1. hcp Tm (P63/mmc): vdW-DF2 G_iso 28.3 GPa, Young's modulus of a randomly oriented polycrystal 70.3 GPa, effective isotropic Poisson ratio 0.243, elastic modulus C11 83.4 GPa, elastic modulus C12 28.2 GPa, elastic modulus C13 24.8 GPa [measured: shear modulus 30.5 GPa (hexagonal), Young's modulus 73.9 GPa (hcp), Poisson's ratio 0.213 (hcp), C11 92.5 GPa (ultrasonic velocities at room temperature), C12 33.5 GPa (ultrasonic velocities at room temperature)]
2. SnNb2O6 (C2/c): optB86b-vdW E_form -2.5 eV/atom
3. calcite CaCO3 (R-3c): r2SCAN+D4 G_iso 33.8 GPa, Young's modulus of a randomly oriented polycrystal 89.4 GPa, effective isotropic Poisson ratio 0.324, elastic modulus C11 162 GPa, elastic modulus C12 67.3 GPa, elastic modulus C13 62.3 GPa [measured: shear modulus 32.8 GPa (calcite, aggregate average from elastic constants), Young's modulus 84.3 GPa (calcite), Poisson's ratio 0.317 (calcite), C11 137 GPa (calcite, single crystal, 298 K), C12 53.9 GPa (calcite), C13 54.64 GPa (calcite, single crystal, 300 K)]
4. infinite-layer LaNiO2: revPBE+D3 bulk elastic modulus 152 GPa
5. ErSi (Cmcm): PBE+D3 E_form -0.9 eV/atom
6. rock-salt strontium sulphide (Fm-3m): r2SCAN meta-GGA E_form -2.5 eV/atom [measured: formation enthalpy -108.1 kcal/mol (NaCl type)]
7. K2Sn2S5 (C2/c): DFT-LDA lattice constant a 10.909 Å, cell length b 7.566 Å, c 11.371 Å, angle β between lattice vectors a and c 107.67 degrees
8. L21 Ru2HfSn: r2SCAN+rVV10, corrected for spin-orbit coupling calculated energy band gap 0.0 eV
9. BeAlSiO4(OH) (P21/c): DFT-LDA (remark: of the electrons alone, at long wavelengths) index of refraction 1.71, linear birefringence 0.0225 [measured: refractive index 1.655 (euclase, single crystal, at 589 nm, single value), size of the birefringence 0.019 (euclase, single crystal, at 589 nm)]
10. spinel CdIn2O4 (Fd-3m): r2SCAN+rVV10 V/N 14 A^3/atom [measured: volume 13.75 Å³/atom (diffraction)]
11. DyFeO3 orthoferrite: PBE+U high-frequency dielectric constant 6.29
12. K2AgVS4 (Fddd): BLYP calculated energy band gap 1.3 eV